DFT results

orthorhombic CsRbLi2Hg2Se4 [Cmm2, orthorhombic], in the CsRbLi2Hg2Te4 lattice by HSE -> computed band-gap energy 2.64 eV
tetragonal In4GeSb2Se [I-42m, tetragonal] by GGA-PBEsol -> computed band-gap energy 0.00 eV
SrO2 [C2/c] by HSE -> computed band-gap energy 5.12 eV
tetragonal Ti-Co-Ni-Al compound Ti2Co3NiAl6 [I4mm, tetragonal], at 3 gigapascals by HISS -> computed band-gap energy 0.00 eV
tetragonal CuGa3P2S2 [P-4m2, tetragonal], in the CuIn3P2S2 lattice by HSE12 -> computed band-gap energy 1.30 eV
monoclinic cadmium zinc selenide Cd2ZnSe3 [Cc, monoclinic] by HSE -> computed band-gap energy 1.75 eV [measured: Cd2ZnSe3 (alloy, P63mc): band gap 1.99 eV (295 K, photoluminescence)]
RbNbO3 [R3m] by MS-PBEl -> computed band-gap energy 3.30 eV
CdAlAsSe [R3m], -2% biaxial strain in the (0001) plane by r²SCAN -> computed band-gap energy 1.57 eV
TiNbAl4 [F-43m], on the lattice of LuNbAl4 by PBEsol+SOC -> computed band-gap energy 0.00 eV
orthorhombic Ba-Cd-Ag-Zn compound BaCdAg2Zn [F222, orthorhombic] by LDA -> computed band-gap energy 0.00 eV
cubic Rb4ClBr3 [Pm-3m, cubic], [110] axis strained by +2.4%, remaining dimensions unchanged by HSE -> computed band-gap energy 5.44 eV
rhombohedral niobium molybdenum sulfide Nb3MoS8 [R3m, rhombohedral], +3% (0001) biaxial strain by HSE06+D3(BJ) -> computed band-gap energy 0.00 eV
tetragonal Zr-Ag-Zn compound Zr3AgZn2 [P4/mmm, tetragonal], +0.8% (001) biaxial strain by GGA-PBEsol -> computed band-gap energy 0.00 eV
orthorhombic CsAuF4 (cesium tetrafluoroaurate) [Immm, orthorhombic] by optB88-vdW -> computed band-gap energy 2.43 eV
monoclinic LaAlSeS [Pm, monoclinic] by WC+SOC -> computed band-gap energy 0.20 eV
tetragonal Y-Pt-Pd compound YPt2Pd [P4/mmm, tetragonal] by HSE -> computed band-gap energy 0.00 eV